Simulation summary

monoclinic MnCr2NbO8 (space group Cm) was studied in HSE03, where its largest local spin magnetic moment μ_spin equals 2.753 μB.

tetragonal Pd5VTe (space group P4/mmm) (-1.5% uniaxial strain along [001]) was studied in HSE06, where its largest local spin magnetic moment μ_spin equals 1.945 μB.

monoclinic FeCrNa6Si2C2O14 (space group Pm) (+0.75% shear strain between [010] and [100]) was studied in HSE06 (remark: not the ground state), where its largest local spin magnetic moment μ_spin equals 4.129 μB, its strain-induced change in total energy equals 0.069 meV per atom and its τ equals 0.268 GPa.

Within LDA+U, trigonal FeCaTeO6 (space group P312) (spins up-up-down) is found to have a largest local spin magnetic moment μ_spin of 3.249 μB.

orthorhombic FeAg2GeSe4 (space group Pmn2_1) was studied in PBEsol (remark: not the ground state), where its largest local spin magnetic moment μ_spin equals 3.097 μB.

monoclinic C4H16Cl4FeN2 (space group P2_1/c) (at 0.5 GPa) was studied in rVV10, where its largest local spin magnetic moment μ_spin equals 3.356 μB.

Within HSE06, monoclinic Cr2MgCl6 (space group C2/m) is found to have a largest local spin magnetic moment μ_spin of 3.600 μB.

Within LDA+U, orthorhombic ordered CrSeCl0.5I0.5 (space group Pmm2) (+2% biaxial strain in the (001) plane) is found to have a largest local spin magnetic moment μ_spin of 3.125 μB.

Within r²SCAN, zircon-type VGdO4 is found to have a largest local spin magnetic moment μ_spin of 6.750 μB.

trigonal Sn3V2Se10 (space group P-3m1) was studied in M06-SX, where its largest local spin magnetic moment μ_spin equals 1.528 μB.

tetragonal NiK3O2 (space group P4_2/mnm) was studied in r²SCAN, where its largest local spin magnetic moment μ_spin equals 0.855 μB.

β-O (space group R-3m) (-2% biaxial strain in the (0001) plane) was studied in r2SCAN+D3(BJ)+SOC, where its largest local spin magnetic moment μ_spin equals 0.831 μB and its largest absolute orbital contribution to an atom's magnetic moment equals 0.000 μB.

cubic NiCsF3 (space group Pm-3m) was studied in LAK, where its largest local spin magnetic moment μ_spin equals 1.751 μB. In experiments on NiCsF3 (P63/mmc), the ordered moment is 2.26 μB (for Ni, neutron diffraction).

Cu4O3 (space group I41/amd) (-2.4% biaxial strain in the (110) plane) was studied in HSE06, where its largest local spin magnetic moment μ_spin equals 0.723 μB. In the lab, unstrained Cu4O3 (I41/amd) shows an ordered moment of 0.46 μB (single crystal, for Cu, single-crystal neutron diffraction).

Within AK13, monoclinic CuFeSr2O4 (space group C2/m) is found to have a largest local spin magnetic moment μ_spin of 2.763 μB.

Within v2-sregTM, orthorhombic Ta2NiO6 (space group Cmmm) (remark: not the ground state) is found to have a largest local spin magnetic moment μ_spin of 1.631 μB. As measured, Ta2NiO6 (P42/mnm) has an ordered moment of 1.93 μB (for Ni, at 2 K, by neutron diffraction, on a powder).

Within PBEsol, RbErS2 (space group R-3m) (-2% uniaxial strain along [1-100]) is found to have a largest local spin magnetic moment μ_spin of 2.732 μB, a strain-induced change in total energy of -8.103 meV per atom and a σ (uniaxial, tension positive) of -0.798 GPa.

Within HSE06, monoclinic NiAlNa2O4 (space group P2/m) (at 2 GPa) (remark: not the ground state) is found to have a largest local spin magnetic moment μ_spin of 0.886 μB.

Within PBE0-1/3, triclinic C12H10CuN12 (space group P-1) is found to have a largest local spin magnetic moment μ_spin of 0.785 μB.

Within r²SCAN, tetragonal Ir6MnTa (space group P4/mmm) (spins up-up-down) is found to have a largest local spin magnetic moment μ_spin of 3.669 μB.

Within HSE06, tetragonal Mn4MgSe2Te3 (space group I-4m2) is found to have a largest local spin magnetic moment μ_spin of 4.553 μB.

Within optB88-vdW, tetragonal Fe2CsP2 (space group I4/mmm) (on the lattice of CsFe2As2) (remark: doubtful) is found to have a largest local spin magnetic moment μ_spin of 0.000 μB.

trigonal Mn2TiSe6 (space group P-3m1) was studied in HSE12, where its largest local spin magnetic moment μ_spin equals 3.858 μB.

Mn2N (space group P-31m) (spins up-up-down) was studied in PBEsol, where its largest local spin magnetic moment μ_spin equals 1.589 μB, its E − E(FM start) equals -20.21 meV per Mn atom, its mean density of states in a window of roughly ±0.2 eV centred on E_F equals 0.900 states/eV per atom and its spin polarisation near the Fermi level equals 10.92 %. Experiment gives Mn2N (orthorhombic, Pbcn) an ordered moment of 1.6 μB (for Mn, 120 K).

orthorhombic RuF2I2 (space group Cmmm) was studied in r2SCAN+rVV10 (remark: doubtful: the result may have an error that comes from the set-up or the analysis), where its largest local spin magnetic moment μ_spin equals 1.231 μB.

Within TASK, cubic VHfF6 (space group Fm-3m) is found to have a largest local spin magnetic moment μ_spin of 2.793 μB.

Within r2SCAN+rVV10, V2MoTe6 (space group P-6m2) is found to have a largest local spin magnetic moment μ_spin of 1.224 μB.

rhombohedral AlTiO3 (space group R3m) was studied in LDA+U+SOC, where its largest local spin magnetic moment μ_spin equals 0.885 μB and its largest absolute orbital contribution to an atom's magnetic moment equals 0.002 μB.

Within PBEsol, Mn2Ag2AsS6 (space group C2/c) (remark: doubtful: the cells may differ in a second way, such as a distortion that only some of them made, so their differences needn't come from the stated change) is found to have a largest local spin magnetic moment μ_spin of 2.234 μB and an energy difference ΔE with respect to the C2/m arrangement having 67% dissimilar-atom pairs of -26.86 meV per atom.

Within HSE06, tetragonal NiSr2SeO6 (space group I4/m) (on the lattice of Sr2NiTeO6) is found to have a largest local spin magnetic moment μ_spin of 1.763 μB.

Within PBEsol+SOC, rhombohedral MnLa2CdO6 (space group R-3) is found to have a largest local spin magnetic moment μ_spin of 2.687 μB and a largest absolute orbital contribution to an atom's magnetic moment of 0.027 μB.

tetragonal MnKCsCl4Br2 (space group I-4m2) was studied in TASK, where its largest local spin magnetic moment μ_spin equals 3.404 μB.